cubic Rb3I (Pm-3m) by rev-vdW-DF2 -> volume 95.2 Å³/atom
cubic GaV7 (Im-3m) by DFT-PBE -> formation energy -0.07 eV/atom
tetragonal Al2Mn8WV3Si2 (P4/mmm) by DFT-r2SCAN -> bulk modulus 125 GPa
rosiaite (PbSb2O6) by DFT-PBE -> bulk modulus 92 GPa
cubic Cs2GeF6 (Fm-3m), start: r²SCAN by G0W0 from r2SCAN -> least direct gap by G0W0 from r2SCAN 11.32 eV, excess of the least direct gap over the band gap by G0W0 from r2SCAN 0.00 eV
Zr5Te3 (P63/mcm) by DFT-r2SCAN -> formation energy -0.66 eV/atom
tetragonal PbTlF3 (P4/nmm) by r2SCAN+rVV10 -> volume 17.5 Å³/atom
rhombohedral OsBi2LiO6 (R3) by DFT-r2SCAN -> magnetic moment 0.00 μB/atom
monoclinic RuNiLaNaO6 (C2/c) by r2SCAN+U (remark: the magnetic order is undecided) -> largest atomic moment 1.69 μB, magnetisation 0.40 T, size of the spin polarisation at Fermi level 100 %, lead of parallel spins over the best other order 0.0 meV per magnetic atom
hexagonal AgCaP (P-62m) by DFT-PBE -> volume 20.1 Å³/atom [experimental value: volume = 19.93 Å³/atom (diffraction)]
rhombohedral Bi2Cs3Cl9 (R3m) by r2SCAN+rVV10 -> magnetic moment 0.00 μB/atom
hexagonal Be4CoMn (P6_3mc) by DFT-r2SCAN -> theoretical band gap 0.00 eV
hexagonal Cu2Co3Th (P6/mmm) by DFT-r2SCAN (remark: the magnetic order is undecided) -> magnetic moment 0.59 μB/atom
monoclinic Nb2Ba3O8 (C2) by DFT-r2SCAN -> density 5.32 g/cm³, energy above competing phases 24 meV/atom, cohesive energy 6.37 eV/atom
trigonal PoO2 (P-3m1) by r2SCAN+D4 -> magnetic moment 0.00 μB/atom
alpha-VO(SO4) (P4/n) by r2SCAN+U -> density 3.50 g/cm³ [experimental value: density = 3.36 g/cm³ (α, powder, X-ray density)]